First-principles data

| crystal | space group | theory | remark | result | lab value |
|---|---|---|---|---|---|
| V2ReCo | P4/mmm | r²SCAN | the magnetic order is undecided | maximum local moment m_max 1.58 μ_B; magnetization 0.00 T; modulus of the electron spin polarization P(E_F) 0.00 %; energetic preference for ferromagnetism over the lowest-lying alternative ordering -1 meV per magnetic atom | - |
| B2 CoAl | Pm-3m | r²SCAN | - | maximum local moment m_max 0.59 μ_B; magnetization 0.00 T; modulus of the electron spin polarization P(E_F) 0.00 %; energetic preference for ferromagnetism over the lowest-lying alternative ordering -21 meV per magnetic atom | - |
| Th2Hf2Cu2O | I4/mmm | r²SCAN | the magnetic order is undecided | maximum local moment m_max 0.12 μ_B; magnetization 0.09 T; modulus of the electron spin polarization P(E_F) 10 % | - |
| Hf5ZrTi3 | P63/mcm | r²SCAN | - | maximum local moment m_max 0.63 μ_B; magnetization 0.00 T; modulus of the electron spin polarization P(E_F) 0.00 %; energetic preference for ferromagnetism over the lowest-lying alternative ordering -8 meV per magnetic atom | - |
| MnB | I41/amd | r²SCAN | - | maximum local moment m_max 2.25 μ_B; magnetization 1.52 T; modulus of the electron spin polarization P(E_F) 6 %; energetic preference for ferromagnetism over the lowest-lying alternative ordering 11 meV per magnetic atom | MnB (Pnma): saturation moment per atom = 0.9153 μB (polycrystal, 96.2% dense, 5 K, SQUID magnetometry) |
| Ni9AlGe2 | P4/mmm | r²SCAN | the magnetic order is undecided | maximum local moment m_max 0.36 μ_B; magnetization 0.13 T; modulus of the electron spin polarization P(E_F) 74 %; energetic preference for ferromagnetism over the lowest-lying alternative ordering 1 meV per magnetic atom | - |
| Zn2MnO3 | Cmc21 | r²SCAN | - | maximum local moment m_max 3.96 μ_B; magnetization 0.00 T; energetic preference for ferromagnetism over the lowest-lying alternative ordering -51 meV per magnetic atom | - |
| CoNi | Pmma | r²SCAN | - | maximum local moment m_max 2.04 μ_B; magnetization 1.44 T; modulus of the electron spin polarization P(E_F) 51 %; energetic preference for ferromagnetism over the lowest-lying alternative ordering 106 meV per magnetic atom | CoNi (alloy, Fm-3m): saturation moment per atom = 1.235 μB (magnetic induction); CoNi (Fm-3m): ordered moment = 1.8 μB (for Co, neutron diffraction) |
| V4ZnAl | P4/mmm | r²SCAN | - | maximum local moment m_max 1.24 μ_B; magnetization 0.00 T; modulus of the electron spin polarization P(E_F) 0.00 %; energetic preference for ferromagnetism over the lowest-lying alternative ordering -18 meV per magnetic atom | - |
| Hf2NiRu | Fm-3m | r²SCAN | - | maximum local moment m_max 0.49 μ_B; magnetization 0.00 T; modulus of the electron spin polarization P(E_F) 0.00 %; energetic preference for ferromagnetism over the lowest-lying alternative ordering -14.8 meV per magnetic atom | - |
| Mn3Fe3Co2Ni4 | P4mm | r²SCAN | - | maximum local moment m_max 3.76 μ_B; magnetization 2.26 T; modulus of the electron spin polarization P(E_F) 63 %; energetic preference for ferromagnetism over the lowest-lying alternative ordering 21 meV per magnetic atom | - |
| HfVCr | Imma | r²SCAN | - | maximum local moment m_max 2.03 μ_B; magnetization 0.00 T; modulus of the electron spin polarization P(E_F) 0.00 % | - |
| Ti6AuIn | Pm-3 | r²SCAN | - | maximum local moment m_max 0.46 μ_B; magnetization 0.00 T; modulus of the electron spin polarization P(E_F) 0.00 %; energetic preference for ferromagnetism over the lowest-lying alternative ordering -10 meV per magnetic atom | - |
| BaLaFe2O5 | P4/mmm | r²SCAN | - | maximum local moment m_max 3.65 μ_B; magnetization 0.00 T; energetic preference for ferromagnetism over the lowest-lying alternative ordering -92 meV per magnetic atom | - |
| Ti6SnO | P63/m | r²SCAN | the magnetic order is undecided | maximum local moment m_max 0.68 μ_B; magnetization 0.06 T; modulus of the electron spin polarization P(E_F) 21 %; energetic preference for ferromagnetism over the lowest-lying alternative ordering -6.7 meV per magnetic atom | - |
| MnTaN | P4/nmm | r²SCAN | - | maximum local moment m_max 2.94 μ_B; magnetization 0.00 T; modulus of the electron spin polarization P(E_F) 0.00 %; energetic preference for ferromagnetism over the lowest-lying alternative ordering -73 meV per magnetic atom | - |
| Zn2Mn3Cr4SbSe3S5 | P31m | r²SCAN | the magnetic order is undecided | maximum local moment m_max 4.32 μ_B; magnetization 1.07 T; modulus of the electron spin polarization P(E_F) 91 %; energetic preference for ferromagnetism over the lowest-lying alternative ordering 1.4 meV per magnetic atom | - |